DFT results

PBEsol gives Ni4ZnAl3 [P4/mmm] a calculated band gap of 0.00 eV.
PBEsol+D3 gives BaI2 [I4/mmm, tetragonal] a volume of 44.9 Å³/atom. Experimentally, BaI2 (Pnma) has a volume of 42.18 Å³/atom (diffraction).
MACE-MPA-0 (machine-learned potential) predicts that BAl4Sb5 [I-4] has a volume of 27.4 Å³/atom.
AM05 predicts that V2AlZn5 [C222, orthorhombic] (remark: doubtful: it includes the strain energy of another functional's geometry) has an energy of mixing from VAl3 and VZn3 in the I4/mmm structure of 28.32 meV/atom.